crystal; symmetry; case; functional; calculated smallest direct gap [eV]; experimental value
PbCd5S2Se4; Cm; +1.5% uniaxial strain along [010]; DFT-LDA; 1.126; -
layered perovskite KLaTiO4; -; -; HSE06 hybrid DFT; 4.263; band gap = 4.09 eV (powder)